First-principles data

formula; space group; system; functional; remark; result; experiment
CaMgH4; P2_1/m; neutral H vacancy (site 3 of 4), 24-atom host supercell; DFT (PBE); -; "calculated largest energy gap near the Fermi level 0.749 eV; calculated energy separation between the highest filled and lowest empty states 0.511 eV"; -
K2Pt4Se3S3; Cm; -; B3LYP; -; "calculated largest energy gap near the Fermi level 2.257 eV; calculated energy separation between the highest filled and lowest empty states 2.257 eV"; -
alpha-LiAlO2; -; -; AM05; -; "calculated largest energy gap near the Fermi level 6.079 eV; calculated energy separation between the highest filled and lowest empty states 6.079 eV"; -
MgScGaO4; Imma; neutral Ga vacancy, 28-atom host supercell; HSEsol; -; "calculated largest energy gap near the Fermi level 2.709 eV; calculated energy separation between the highest filled and lowest empty states 0.000 eV; net spin magnetic moment per cell 3 Bohr magnetons; maximum atom-resolved spin moment 0.440 Bohr magnetons"; -
LuAlO3; R3c; neutral Lu vacancy, 40-atom host supercell; DFT (r2SCAN); -; "calculated largest energy gap near the Fermi level 5.960 eV; calculated energy separation between the highest filled and lowest empty states 0.000 eV"; -
In2Ga2Se3Te; P3m1; neutral In antisite on the Ga site (next to 1 In and 3 Se), 32-atom host supercell; r2SCAN+rVV10; -; "calculated largest energy gap near the Fermi level 0.615 eV; calculated energy separation between the highest filled and lowest empty states 0.615 eV"; -
MgZn3O4; Amm2; substitutional Cu on the Zn site (site 1 of 2), 1 out of 12; AM05; -; "calculated largest energy gap near the Fermi level 0.749 eV; calculated energy separation between the highest filled and lowest empty states 0.000 eV"; Mg0.25Zn0.75O (alloy, wurtzite, P63mc): band gap = 3.8 eV (film, 300 K, optical absorption)
LaYAuCuO4; P-6m2; -; DFT (r2SCAN); -; "calculated largest energy gap near the Fermi level 2.716 eV; calculated energy separation between the highest filled and lowest empty states 2.716 eV"; -
InN; -; neutral native N interstitial, 36-atom host supercell; hybrid DFT (HSE06); doubtful: the moment doesn't fit the electron count, so bands are partly filled on this k-mesh; "calculated largest energy gap near the Fermi level 0.554 eV; calculated energy separation between the highest filled and lowest empty states 0.000 eV; net spin magnetic moment per cell 1.25 Bohr magnetons; maximum atom-resolved spin moment 0.306 Bohr magnetons"; undoped InN (P63mc): band gap = 0.7 eV (300 K, direct)
GeSb2SeTe3; -; substitutional As on the Te site (next to 3 Sb) in a sheet, 1 out of 12; DFT (PBEsol); -; "calculated largest energy gap near the Fermi level 0.332 eV; calculated energy separation between the highest filled and lowest empty states 0.000 eV"; -
Sb4SSe3Te2; P1; -; DFT-LDA; -; "calculated largest energy gap near the Fermi level 0.399 eV; calculated energy separation between the highest filled and lowest empty states 0.399 eV"; -
α-BeSO4; -; neutral native Be interstitial, 30-atom host supercell; PBEsol+D3; -; "calculated largest energy gap near the Fermi level 4.469 eV; calculated energy separation between the highest filled and lowest empty states 4.469 eV"; -
Sn3Ge4Si3; P1; neutral Sn-on-Ge antisite (next to 2 Ge, 1 Si and 1 Sn), 30-atom cell; r2SCAN0; -; "calculated largest energy gap near the Fermi level 1.534 eV; calculated energy separation between the highest filled and lowest empty states 1.534 eV"; -
HfZrSi2O8; I-4m2; -; HSE06@PBE; -; "calculated largest energy gap near the Fermi level 6.798 eV; calculated energy separation between the highest filled and lowest empty states 6.798 eV"; -
B1 PbTe; -; substitutional P on the Te site, 1 out of 16; DFT (PBEsol); -; "calculated largest energy gap near the Fermi level 0.484 eV; calculated energy separation between the highest filled and lowest empty states 0.000 eV"; undoped PbTe (rock salt, Fm-3m): band gap = 0.32 eV (300 K)
Ge2STe; Cm; -; DFT (r2SCAN); -; "calculated largest energy gap near the Fermi level 0.839 eV; calculated energy separation between the highest filled and lowest empty states 0.839 eV"; -
K4Br3Cl; Im-3m; substitutional O on the Br site, 1 out of 12; r2SCAN0; doubtful; calculated largest energy gap near the Fermi level 4.959 eV; -
MgZn4O5; R3m; substitutional Al on the Zn site (site 3 of 4), 1 out of 12; optB88-vdW; -; "calculated largest energy gap near the Fermi level 0.958 eV; calculated energy separation between the highest filled and lowest empty states 0.000 eV"; Zn0.8Mg0.2O (alloy, wurtzite, P63mc): optical gap = 3.75 eV (film, 300 K, nominal composition, Mg fraction 0.1725 by EDX, Tauc plot of absorption)
SnGeO4; P21/c; -; TPSS; -; "calculated largest energy gap near the Fermi level 0.799 eV; calculated energy separation between the highest filled and lowest empty states 0.799 eV"; -
W3MoS8; Pmm2; -; PBE+D3(BJ); -; "calculated largest energy gap near the Fermi level 0.820 eV; calculated energy separation between the highest filled and lowest empty states 0.820 eV"; Mo0.25W0.75S2 (alloy, P63/mmc): optical gap = 1.9 eV (1 layer, reflectance contrast at room temperature)
Ni4TiSiO8; F-43m; substitutional Bi on the Ni site, 1 out of 8; HSEsol; -; "calculated largest energy gap near the Fermi level 2.740 eV; calculated energy separation between the highest filled and lowest empty states 0.353 eV; net spin magnetic moment per cell 13 Bohr magnetons; maximum atom-resolved spin moment 1.698 Bohr magnetons"; -
GeSi7; Cm; -; DFT (r2SCAN); -; "calculated largest energy gap near the Fermi level 0.748 eV; calculated energy separation between the highest filled and lowest empty states 0.748 eV"; -
GaIn3O6; R3; Zr substituting for In (site 2 of 3), 1 in 12; DFT (PBEsol); -; "calculated largest energy gap near the Fermi level 1.482 eV; calculated energy separation between the highest filled and lowest empty states 0.000 eV"; -
wurtzite SiC; -; -; mBJ; -; "calculated largest energy gap near the Fermi level 3.318 eV; calculated energy separation between the highest filled and lowest empty states 3.318 eV"; band gap = 3.2 eV (2H)